Calculated properties

Calculations on UPt3 (P63/mmc) with DFT (LDA) yield a DOS near EF (about ±0.2 eV) of 1.811 states/eV per atom, a spin polarization P close to the Fermi level of 64.72 % and a maximum local spin moment of 0.949 μ_B. Experimentally, it has an ordered moment of 0.02 μB (for U, neutron scattering). With PET-OMAD-S (machine-learned potential), we obtain for shandite-type Pd3Tl2S2 an atomic volume of 19 A^3/atom. Calculations on YMnFeSi2 (I-4m2) with DFT (PBEsol) yield a calculated band gap of 0.0 eV. Calculations on the (100) face of CaPdGa2Ge (I4mm, No. 107) (4.1 Å thick) with DFT (PBEsol) yield an E_vac − EF of 3.9 eV. Calculations on neutral antisite lanthanum on the tin sublattice in La2SnGe2 (P4/mbm, No. 127) (30-atom supercell) with vdW-DF3-opt2 yield a DOS near EF (about ±0.4 eV) of 0.536 states/eV per atom. With DFT (PBEsol), we obtain for ordered Ba0.5Sr0.5Al (Cmcm, No. 63) an atomic volume of 38 A^3/atom. Calculations on the (0001) surface of Co2Ga2Sn (P-3m1) (14.6 Å film) with DFT (LDA) yield a DOS near EF (about ±0.2 eV) of 0.755 states/eV per atom. With DFT (PBEsol), we obtain for CsAsS3 (Immm, No. 71) a calculated band gap of 1.2 eV. With r2SCAN+rVV10, we obtain for Co3Ni2Cu2 (R3m, No. 160) a DOS near EF (about ±0.4 eV) of 0.802 states/eV per atom, a spin polarization P close to the Fermi level of -65.95 % and a maximum local spin moment of 1.951 μ_B. With DFT (r2SCAN), we obtain for a neutral calcium monovacancy in CaCu2Ga3 (P6/mmm, No. 191) (36-atom supercell) an average outward relaxation of the first-neighbor shell around the defect of -0.071 Å and a max. displacement of host atoms of 0.299 Å. With LAK, we obtain for ordered Sn0.25Ge0.25Si0.5O2 (P1, No. 1) (remark: doubtful: it includes the strain energy of another functional's geometry) an enthalpy of mixing ΔH_mix from the Pc end members GeSiO4 and SnSiO4 of -1.631 meV atom⁻¹. Calculations on Sc4Li3AgSe8 (I-4, No. 82) with DFT (r2SCAN) yield a directional harmonic mean hole mass ⟨1/mh*⟩⁻¹ of 0.656 m₀ and an enthalpy of mixing ΔH_mix from the P-421m end members ScAgSe2 and ScLiSe2 of 0.302 meV atom⁻¹. With PET-MAD-S 1.6 (machine-learned potential), we obtain for the (10-11) face of Sc4Ir2Pt (R-3m, No. 166) (11.5 Å thick) a surface energy σ of 1.7 J m⁻². Calculations on ordered ZnSe0.25Te0.25S0.5 (Cm, No. 8) with PET-OMat-S (machine-learned potential) yield a GH of 27.39 GPa, an aggregate Young's modulus Y (VRH) of 70.70 GPa, a maximum zone-centre phonon frequency ω_max of the modelled cell of 281.8 1/cm, an enthalpy of mixing ΔH_mix from the Cm end members Zn4SeTe3 and Zn4SeS3 of 34.50 meV atom⁻¹, a Poisson's ratio (Hill) of 0.290 and a longitudinal sound velocity vl (polycrystalline) of 4.422 km/s. With r2SCAN+D3(BJ), we obtain for TaSn4S5Se5 (Cm) a lattice parameter a of 13.78 Å, a length of lattice vector b of 3.679 Å, a unit cell dimension c of 14.44 Å, a mass per unit volume of 5.500 g/cm3, an average nearest-neighbor distance of 2.573 Å and an angle β between the conventional lattice vectors a and c of 93.28 degrees. With PET-OMat-S (machine-learned potential), we obtain for the (10-10) face of SmAgPb (P63mc, No. 186) (8.5 Å thick) a surface energy σ of 1.0 J m⁻². With BEEF-vdW, we obtain for Hf4ZrC4N (R3m, No. 160) a DOS near EF (about ±0.4 eV) of 0.155 states/eV per atom. Calculations on RbNaCdTeSe (Ama2) with vdW-DF-cx yield a calculated band gap of 1.5 eV. With EAM (force field), we obtain for FeNi2 (Cmcm, No. 63) a GH of 129.6 GPa, an aggregate Young's modulus Y (VRH) of 332.1 GPa, a Poisson's ratio (Hill) of 0.282, a longitudinal sound velocity vl (polycrystalline) of 6.835 km/s, a speed of sound (shear waves, polycrystal) of 3.768 km/s and a Debye temperature from elastic constants of 570.8 K. With DFT (PBEsol), we obtain for a neutral fluorine monovacancy (next to 2 Cu) in CuHgF5 (P-1, No. 2) (28-atom supercell) an average outward relaxation of the first-neighbor shell around the defect of -0.092 Å and a max. displacement of host atoms of 0.432 Å. Calculations on the (001) face of NpB12 (Fm-3m, No. 225) (3.7 Å thick) with DFT (PBEsol) (remark: doubtful) yield a net spin moment of 0.3 μB per atom. Calculations on ScCuSe2 (P2/m, No. 10) with PET-OMAD-S (machine-learned potential) yield a B0 of 66 GPa. With optPBE-vdW, we obtain for a neutral gallium interstitial in InGaNAs (Pmm2, No. 25) (32-atom cell, μi = μi(pure element)) (remark: doubtful: it includes the strain energy of another functional's geometry) a formation energy of 1.6 eV. Calculations on Ga substituting for Co in Co2Cu5 (R-3m) (12.5% Ga) with DFT (PBEsol) yield a DOS near EF (about ±0.4 eV) of 0.603 states/eV per atom, a spin polarization P close to the Fermi level of -38.89 %, a total magnetization of the cell of 10.04 μ_B and a maximum local spin moment of 1.546 μ_B. With DFT (PBEsol), we obtain for a neutral N vacancy in MgLaNO (Pmc21) (32-atom cell, from the pure elements) a formation energy of 2.5 eV. With SCAN+rVV10, we obtain for ordered ZnSi0.75Ge0.25O3 (R3, No. 146) (remark: doubtful: it includes the strain energy of another functional's geometry) an enthalpy of mixing ΔH_mix from the R3c end members ZnGeO3 and ZnSiO3 of 6.558 meV atom⁻¹. Calculations on a neutral strontium monovacancy in SrGeSe3 (C2/m, No. 12) (30-atom supercell) with hybrid DFT (HSE06) (remark: doubtful: a hybrid seldom loses a moment, so this one has probably kept a false state from its start) yield a calculated widest band gap in the vicinity of the Fermi level of 1.584 eV, a calculated gap between the highest occupied and lowest unoccupied levels of 0.342 eV, a total magnetization of the cell of 0.000 μ_B and a maximum local spin moment of 0.223 μ_B. With hybrid DFT (HSE06), we obtain for KAuCl2 (C2/m, No. 12) a calculated band gap of 5.0 eV. Calculations on IrRh2Co4 (Imm2, No. 44) with PBEsol+DMFT yield a long-time d-shell moment in the paramagnet (maximum over sites) of 0.815 μ_B, a largest instantaneous d-shell magnetic moment of 1.668 μ_B and a quasiparticle mass enhancement factor m*/mb of 1.997. Calculations on an arsenic substitutional on antimony in EuMg2Sb2 (P-3m1, No. 164) (dopant: As, 25%) with DFT (LDA) yield a DOS near EF (about ±0.4 eV) of 1.353 states/eV per atom, a spin polarization P close to the Fermi level of 96.34 %, a total magnetization of the cell of 13.97 μ_B and a maximum local spin moment of 6.785 μ_B. Calculations on a (100) film of YbCu2Si2 (around 8 angstroms thick, outermost copper swapped out for gold) with hybrid DFT (HSE06) yield a calculated band gap of 0.0 eV. With DFT (PBEsol), we obtain for the (010) surface of InAl3As3Sb (Cm) (4.2 Å film) a valence band maximum below the vacuum level of 5.4 eV.